Simulation summary

| Compound | Symmetry | Case | Method | Remark | Computed band gap [eV] | expt. |
|---|---|---|---|---|---|---|
| Ba-Rh-Pd-Bi compound BaRhPdBi₂ | #11 | - | HSE06 | - | 0.00 | - |
| corundum-type O₃V₂ (112̄0) surface | - | 7.2 Å thick layer | HISS | doubtful | 1.99 | bulk O3V2 (phase not stated): band gap 0.66 eV (70 K) |
| rubidium gallium phosphide RbGaP | #12 | (010) surface plane, 4.0 Å thick layer | rMS-RPBEl | - | 0.75 | - |
| Fe-Ru-Co-Ni compound FeRuCoNi | #69 | - | PBEsol+DMFT | - | 0.00 | - |
| ZrWSi | Fmmm | - | PBEsol | - | 0.00 | - |
| lanthanum uranium tungsten boride LaUW₂B₈ | #38 | - | HSE06 | - | 0.00 | - |
| ordered Hf₀.₈₇₅Zr₀.₁₂₅Si | #8 | - | optB88-vdW | - | 0.00 | - |
| Zr-Ru-Rh-Ga compound ZrRuRhGa | #216 | (110) surface plane, 6.6 Å thick layer | r²SCAN | - | 0.00 | - |
| Hf3Au5 | P4/mmm | - | HSE06 | - | 0.00 | - |
| Heusler NbNi2Ga | Fm-3m | (110) surface, 4.2 Å film | LDA | - | 0.00 | bulk NbNi2Ga (Fm-3m): band gap 0 eV (a metal, no gap) |
| Rh-Co compound RhCo | #141 | (101) surface plane, 13.0 Å thick layer | PBEsol | - | 0.00 | - |
| Sr-Ni-In compound SrNi₂In₂ | #12 | (001) surface plane, 9.6 Å thick layer | HISS | - | 0.00 | - |